Computed values

Compound; Symmetry; Case; Theory; Remark; Result; measured
WMoRhCu; Pmmm; -; PBEsol; -; "Poisson's ratio νH in the Hill approximation 0.338; vL (polycrystal) 5.495 km/s; isotropic aggregate VS 2.717 km/s; Debye temperature (elastic) 377.4 K"; -
Ta3V; Cmcm; -; r2SCAN; -; density of states within about 0.2 eV of the Fermi energy 1.435 states/eV per atom; -
ZnCdInPN4; Pc; -; PET-OMat-S (machine-learned potential); -; volume 12.8 Å³/atom; -
WAl; P4/nmm; -; PBEsol; -; volume 15.2 Å³/atom; -
LaScSe2; R3m; -; r2SCAN; doubtful; ρ(300 K) 43.3 μΩ·cm; -
WZ indium(III) arsenide; -; uniaxial strain ∥ [0001]: +1.6%, transverse dimensions constant; r2SCAN; without LO-TO splitting; highest optical phonon frequency at Γ 208 cm⁻¹; InAs (P63mc): highest zone-centre phonon 217.2 cm⁻¹ (nanostructure, 78 K, Raman scattering)
Cu2P; Fm-3m; -; LDA; -; computed bandgap 0.00 eV; -
chalcostibite copper antimony disulfide; -; -; r2SCAN; -; volume 21.0 Å³/atom; volume 20.70 Å³/atom (diffraction)
calcium metatantalate; C2/m; -; rVV10; doubtful: it includes the strain energy of another functional's geometry; enthalpy of formation -3.18 eV per atom; -
Mg4InGaNb2N8; Pm; -; r2SCAN; -; ⟨dNN⟩ (Nb site, 4-fold coordination) 1.952 Å; -
Cu3Ni; Fm-3m; keeping the Cu3Al lattice; HSE06; -; computed bandgap 0.00 eV; unstrained Cu0.75Ni0.25 (alloy, Fm-3m): band gap 0 eV (metallic, no gap)
RuSn2; I4/mcm; +2% equibiaxial strain in (110), other strain components zero; HSE06; -; "density of states within about 0.2 eV of the Fermi energy 0.480 states/eV per atom; total energy per atom referenced to zero strain 14.93 meV/atom; direction-averaged in-plane stress σip (positive for tension) 5.870 GPa"; -